Simulation summary

Crystal  Space group  Method  Remark  Result  expt.
CrOsO4  I41md  r2SCAN+U  -  theoretical density 8.14 g/cm³; total DOS at the Fermi energy 0.22 per eV per atom  -
silver bismuth sulfide AgBiS2  #162  HSE06  -  theoretical direct band gap 0.95 eV  -
VCuOF5  #75  r2SCAN+U+rVV10  -  magnetic moment 0.0 μB/atom  -
CaB2O4  #46  r2SCAN  -  theoretical density 3.32 g/cm³; cohesive energy Ec 6.57 eV per atom  CaB2O4 (calciborite, Pccn): density 2.89 g/cm³ (calculated from X-ray cell)
TiCl3  Cc  r2SCAN+U+rVV10  -  formation enthalpy -1.8 eV per atom  TiCl3 (phase not stated): formation enthalpy -172.3 kcal/mol (298 K, reduction equilibria)
LiGdTi2O6  Pmn21  r2SCAN+U  the magnetic order is undecided  max. atomic moment 6.86 μB; saturation magnetic polarisation Js 0.74 T; energy of the lowest non-ferromagnetic order relative to the ferromagnetic state 0.0 meV per magnetic atom  -
calcium tin nitride CaSnN2  #166  r2SCAN  -  theoretical VBM–CBM gap 2.2 eV  band gap 2.3 eV (UV-vis diffuse reflectance)
CsCuThSe3  Cmcm  PBE  -  magnetic moment 0.0 μB/atom  -